wurtzite BeO: theory against experiment

Longitudinal speed of sound: lab: 11720 m/s, or 11.72 km/s (ceramic, 99.5% pure, density 2.86 g/cm3, acoustic microscopy pulse echo); 12.157 km/s (wurtzite, 298 K, Hill average from single-crystal constants, ultrasonic pulse); 12.4 km/s; 12.05 km/s (bromellite, polycrystal, 298 K, ultrasonic interferometry) | calculated: LAK 12.2 km/s; rVV10 11.9 km/s; PET-OMAD-S (machine-learned potential) 11.52 km/s; LDA 12 km/s; revPBE+D3 11.9 km/s; SCAN 12.2 km/s; PBE 11.8 km/s; PBEsol 11.84 km/s; r2SCAN 12.08 km/s; r2SCAN+D3 12.2 km/s; revPBE 11.7 km/s; vdW-DF3-opt2 11.9 km/s; AM05 11.8 km/s; r2SCAN, from the elastic constants 12.16 km/s
C33: lab: 494 GPa (bromellite, 298 K); 491.6 GPa (bromellite, single crystal) | calculated: vdW-DF2 463 GPa; PBE0 502 GPa; rVV10 468 GPa; HSE06 502 GPa; HSE06+D3 521 GPa; r2SCAN 494 GPa; PBEsol 474.3 GPa; AM05 469 GPa; MS2 500 GPa; revPBE 443 GPa; optB88-vdW 481 GPa; r2SCAN+rVV10 506 GPa; LDA 506 GPa; PBE 462 GPa
Young's modulus: lab: 400 GPa (ceramic, hot-pressed); 386 GPa (powder, 273 K, resonant vibration data from the literature); 300 GPa (ceramic of density 2.80); 345 GPa (sintered ceramic) | calculated: r2SCAN 402 GPa; PBE 370.7 GPa; RPBE 357 GPa; r2SCAN+rVV10 403 GPa; rev-vdW-DF2 379 GPa; HSE06 402 GPa; BLYP 375 GPa; vdW-DF2 380 GPa; LDA 397 GPa; PBE0 402 GPa; AM05 372 GPa; PBEsol 373.9 GPa; SevenNet-0 (machine-learned potential) 337.6 GPa; BEEF-vdW 380 GPa
Density: lab: 3 g/cm³ (alpha, hexagonal); 2.9 g/cm³ (ceramic, 99.5% BeO) | calculated: r2SCAN+U 3.03 g/cm³; PBEsol 3.014 g/cm³; r2SCAN+rVV10 3.04 g/cm³; HSE06 3.05 g/cm³; BEEF-vdW 2.92 g/cm³; r2SCAN0 3.09 g/cm³; r2SCAN 3.03 g/cm³; PBE 2.956 g/cm³; HSEsol 3.09 g/cm³
Static dielectric constant: lab: 7.35 (293 K, dielectric measurement at 2 MHz); 6.5 (ceramic, at 1 MHz); 6.8 (99.5% BeO ceramic) | calculated: PBE+D3 7.07; HSE06+D3 6.68; revPBE+D3 6.98; BLYP 7.48; r2SCAN 6.95; PBE 7.336; revPBE 7.53; SG4 7.082; LDA 6.82; PBE0 6.92; HSE06 6.91; PBEsol 7.086; r2SCAN+rVV10 6.89; PBEsol+D3(BJ) 6.92
C12: lab: 126.5 GPa (wurtzite, single crystal, 298 K, adiabatic); 127 GPa (bromellite); 125 GPa (from X-ray data) | calculated: HSE06 128 GPa; PBE 117 GPa; PBE0 128 GPa; B3LYP 119 GPa; LDA 135 GPa; r2SCAN+rVV10 128 GPa; RPBE 108 GPa; HSEsol 134 GPa; PBEsol 125.5 GPa; r2SCAN 122.5 GPa; HSE06+D3 136 GPa; AM05 120 GPa; optB86b-vdW 120 GPa; r2SCAN+D3 129 GPa
Formation energy: lab: -609.4 kJ/mol, or -3.158 eV/atom (formation enthalpy, bromellite, 298.15 K); -598.7 kJ/mol, or -3.1027 eV/atom (formation enthalpy, bromellite, 298 K) | calculated: r2SCAN -2.978 eV/atom; r2SCAN+D4 -3.023 eV/atom; SevenNet-0 (machine-learned potential) -2.772 eV/atom; MACE-MPA-0 (machine-learned potential) -2.881 eV/atom; vdW-DF3-opt2 -2.963 eV/atom; RPBE -2.57 eV/atom; PBE -2.735 eV/atom; PBEsol -2.834 eV/atom; LDA -3.086 eV/atom; SCAN -3.027 eV/atom; PBE0 -2.869 eV/atom; PBE+D3(BJ) -2.792 eV/atom; r2SCAN+D3 -2.995 eV/atom; MS2 -2.846 eV/atom
Cohesive energy: lab: 6.12 eV per atom (heats of formation); 1183.1 kJ/mol, or 6.131 eV per atom (298 K, standard enthalpy of atomisation); 6.07 eV per atom (atomization enthalpy at 298 K, from measured heats, thermochemical cycle) | calculated: r2SCAN+rVV10 6.39 eV/atom; PBE 6.16 eV/atom; diffusion Monte Carlo on cohesion (with LDA's fixed nodes) 6.1 eV/atom; AFQMC on cohesion (with the RPA's size correction) 6.19 eV/atom; AFQMC 6.194 eV/atom; the RPA on formation and cohesion (on PBEsol's orbitals) 5.82 eV/atom; r2SCAN 6.3 eV/atom; the RPA on formation and cohesion (on r2SCAN's orbitals) 5.9 eV/atom
Lattice thermal conductivity at 300 K: lab: 370 W/(m K) (thermal conductivity, 300 K); 240 W/(m K) (thermal conductivity, substrate ceramic); 270 W/(m K) (thermal conductivity, ceramic, 298 to 573 K) | calculated: PET-OMAD-S+D3(BJ) (machine-learned potential) 373.5 W/(m K); PET-OMAD-S (machine-learned potential) 336.3 W/(m K); Slack's formula on r2SCAN+rVV10's elastic constants 128.2 W/(m K); r2SCAN 353.9 W/(m K); PET-OMat-S (machine-learned potential) 297.5 W/(m K); Boltzmann equation in the hybrid HSE06, by the Boltzmann equation in HSE06 388.9 W/(m K); PET-OMat-S+D3(BJ) (machine-learned potential) 353.8 W/(m K); Slack's formula on r2SCAN's elastic constants 129.9 W/(m K); Boltzmann equation in r2SCAN 379.6 W/(m K); PET-MAD-S 1.6 (machine-learned potential) 330.1 W/(m K); PBEsol 366 W/(m K); Boltzmann equation in the hybrid HSE06 388.9 W/(m K)
Lattice constant c: lab: 4.38 Å (wurtzite, 298 K) | calculated: HSE06 4.363 Å; PBEsol 4.378 Å; PBE 4.407 Å; r2SCAN 4.375 Å; rev-vdW-DF2 4.395 Å; rVV10 4.421 Å; LAK 4.39 Å; optB88-vdW 4.398 Å; LDA 4.329 Å; vdW-DF-cx 4.395 Å; BEEF-vdW 4.423 Å; MS2 4.365 Å; PBE0 4.36 Å; r2SCAN+D4 4.358 Å